Task: estimate the SevenNet-0+D3(BJ) (machine-learned potential) result for GaInS2Se [#36] (remark: without LO-TO splitting).
Answer: highest Γ-point phonon frequency 343 cm-1

Task: estimate the PBEsol result for rhombohedral Al4C3 (remark: without LO-TO splitting).
Answer: highest Γ-point phonon frequency 857 cm-1
Measurements on it find a highest zone-centre phonon of 864.4 cm⁻¹ (powder, Raman).

Task: estimate the PBEsol result for Al2CuPt3Y2 [#156] (remark: without LO-TO splitting).
Answer: highest Γ-point phonon frequency 312 cm-1

Task: estimate the r2SCAN result for ordered In1.5Al0.5Se3 [#146] (-1.5% biaxial strain in the (0001) plane) (remark: without LO-TO splitting).
Answer: highest Γ-point phonon frequency 265 cm-1